Calculated properties

SrBi₂O₄ (strontium bismuth oxide) in C2/m, under uniaxial strain of +1% in the [001] direction by r2SCAN+D3(BJ) -> lattice constant a 19.25 Å, lattice constant b 4.324 Å, lattice constant c 6.097 Å, density 7.475 g/cm³, mean distance to the nearest neighbour 2.127 Å, shortest distance from Bi to its first shell of neighbours 2.009 Å; vs observed: SrBi2O4 (C2/m): a = 19.301, b = 4.356, c = 6.105 Å (X-ray powder diffraction, on the paper's own axes); unstrained SrBi2O4 (C2/m): density 7.392 g/cm³ (from XRD lattice parameters)
MgCd₅S₂Te₄ in P3m1, under 1.5 GPa by HSE06 -> lattice constant a 4.421 Å, lattice constant c 21.65 Å, density 5.261 g/cm³, mean distance to the nearest neighbour 2.644 Å, shortest distance from Cd to its first shell of neighbours 2.522 Å, longest distance from Cd to its first shell of neighbours 2.815 Å
Ga₃P₂As in P3m1, +1.5% biaxial strain parallel to (0001) by r2SCAN -> lattice constant a 3.963 Å, lattice constant c 9.502 Å, density 4.447 g/cm³, mean distance to the nearest neighbour 2.382 Å, shortest distance from As to its first shell of neighbours 2.436 Å, longest distance from As to its first shell of neighbours 2.451 Å
Ta2W in I4/mmm by r2SCAN -> lattice constant a 3.243 Å, lattice constant c 9.831 Å, density 17.53 g/cm³, mean distance to the nearest neighbour 2.783 Å
ZrSi₂C₃ in Imm2, under uniaxial strain of +3% in the [010] direction by HSE06 -> lattice constant a 3.211 Å, lattice constant b 10.21 Å, lattice constant c 4.448 Å, density 4.177 g/cm³, mean distance to the nearest neighbour 1.934 Å, shortest distance from C to its first shell of neighbours 1.877 Å
silver indium disulfide in Pmn2₁ by r2SCAN -> lattice constant a 4.139 Å, lattice constant b 8.314 Å, lattice constant c 5.802 Å, density 4.770 g/cm³, mean distance to the nearest neighbour 2.450 Å, mean distance from S to its 4 nearest neighbours 2.534 Å; vs observed: AgInS2 (chalcopyrite, I-42d): density 5 g/cm³ (low-temperature form)
MgInAlO₄ (magnesium indium aluminum oxide) in R3m, under uniaxial strain of +2% in the [0001] direction by r2SCAN -> lattice constant a 3.262 Å, lattice constant c 25.61 Å, density 4.859 g/cm³, mean distance to the nearest neighbour 1.952 Å, shortest distance from O to its first shell of neighbours 1.878 Å, longest distance from O to its first shell of neighbours 2.184 Å
ordered Mg₀.₅Zn₀.₅O in P4̄m2, -1% biaxial strain parallel to (001) by r2SCAN -> lattice constant a 3.198 Å, lattice constant c 9.206 Å, density 4.293 g/cm³, mean distance to the nearest neighbour 1.965 Å, shortest distance from O to its first shell of neighbours 1.957 Å, longest distance from O to its first shell of neighbours 1.979 Å
Y-Al compound YAl in Pm3̄m by r2SCAN -> lattice constant a 3.602 Å, density 4.118 g/cm³, mean distance to the nearest neighbour 3.119 Å; vs observed: a = 3.754 Å (CsCl type, 298 K); YAl (Cmcm): density 3.921 g/cm³ (X-ray density)
tantalum monohydride in Cccm by r2SCAN -> lattice constant a 3.500 Å, lattice constant b 4.789 Å, lattice constant c 4.865 Å, density 14.82 g/cm³, mean distance to the nearest neighbour 1.918 Å; vs observed: TaH (phase not stated): density 15.1 g/cm³ (given as specific gravity)
In₃AlSb₂As₂ in R3m, -2.4% biaxial strain parallel to (0001) by r2SCAN -> lattice constant a 4.295 Å, lattice constant c 43.89 Å, density 5.433 g/cm³, mean distance to the nearest neighbour 2.623 Å, shortest distance from Sb to its first shell of neighbours 2.738 Å, longest distance from Sb to its first shell of neighbours 2.817 Å
In-Tl-Bi compound InTlBi₂ in I4̄2d by r2SCAN -> lattice constant a 6.834 Å, lattice constant c 13.66 Å, density 7.676 g/cm³, mean distance to the nearest neighbour 2.944 Å
Ni₂C (nickel carbide) in I4/mcm, under 8 GPa by r2SCAN -> lattice constant a 4.677 Å, lattice constant c 4.582 Å, density 8.576 g/cm³, mean distance to the nearest neighbour 2.053 Å, mean distance from the C site to its 10 nearest neighbours 2.101 Å
Be₂Cd₂HgTe₅ (beryllium cadmium mercury telluride) in R3m by PBEsol -> lattice constant a 4.325 Å, lattice constant c 54.13 Å, density 6.144 g/cm³, mean distance to the nearest neighbour 2.604 Å
In₄GaPAs₄ in R3m, +1.5% biaxial strain parallel to (0001) by r2SCAN -> lattice constant a 4.293 Å, lattice constant c 51.45 Å, density 5.215 g/cm³, mean distance to the nearest neighbour 2.574 Å, shortest distance from Ga to its first shell of neighbours 2.367 Å, longest distance from Ga to its first shell of neighbours 2.582 Å
Yb-Ni-Cd compound YbNi₄Cd in F4̄3m, -2% biaxial strain parallel to (111) by r2SCAN -> lattice constant a 6.874 Å, density 10.65 g/cm³, mean distance to the nearest neighbour 2.542 Å, shortest distance from Yb to its first shell of neighbours 2.821 Å, longest distance from Yb to its first shell of neighbours 3.016 Å, strain normal to the (111) plane 1.552 %; vs observed: unstrained YbNi4Cd (F-43m): a = 6.983 Å
Hf-Rh-In compound Hf₄RhIn in P4/mmm, -1.2% biaxial strain parallel to (001) by r2SCAN -> lattice constant a 3.213 Å, lattice constant c 11.79 Å, density 12.71 g/cm³, mean distance to the nearest neighbour 2.956 Å, shortest distance from Hf to its first shell of neighbours 2.817 Å, longest distance from Hf to its first shell of neighbours 3.330 Å
ScFe in Pm-3m by PBEsol -> lattice constant a 3.087 Å, density 5.690 g/cm³, mean distance to the nearest neighbour 2.673 Å, mean distance from Fe to its 8 nearest neighbours 2.673 Å
caesium tellurite in P321 by r2SCAN -> lattice constant a 6.797 Å, lattice constant c 7.989 Å, density 4.586 g/cm³, mean distance to the nearest neighbour 2.278 Å; vs observed: a = 6.79, c = 7.972 Å
dicopper tin trisulfide in Imm2, +2% biaxial strain parallel to (001) by r2SCAN -> lattice constant a 3.954 Å, lattice constant b 11.72 Å, lattice constant c 5.245 Å, density 4.673 g/cm³, mean distance to the nearest neighbour 2.329 Å, shortest distance from S to its first shell of neighbours 2.299 Å; vs observed: unstrained Cu2SnS3 (ZnS type, F-43m): density 4.74 g/cm³ (X-ray)
Ir-In compound IrIn₆ in P4/mmm, -3% biaxial strain parallel to (110) by r2SCAN -> lattice constant a 4.613 Å, lattice constant c 7.756 Å, density 8.888 g/cm³, mean distance to the nearest neighbour 2.872 Å, shortest distance from Ir to its first shell of neighbours 2.761 Å, longest distance from Ir to its first shell of neighbours 2.761 Å
Cs₂TiF₄Cl₂ in C2/m by PBEsol -> lattice constant a 11.25 Å, lattice constant b 6.851 Å, lattice constant c 7.157 Å, density 3.211 g/cm³, mean distance to the nearest neighbour 2.247 Å, β of the conventional cell 120.3 °
Ag-In compound Ag₃In in Pmm2 by r2SCAN -> lattice constant a 3.182 Å, lattice constant b 4.753 Å, lattice constant c 4.884 Å, density 9.857 g/cm³, mean distance to the nearest neighbour 2.904 Å
SnSi₆C in P3m1, under 15 GPa by PBEsol -> lattice constant a 3.496 Å, lattice constant c 12.48 Å, density 3.763 g/cm³, mean distance to the nearest neighbour 2.167 Å, shortest distance from C to its first shell of neighbours 2.065 Å, longest distance from C to its first shell of neighbours 2.142 Å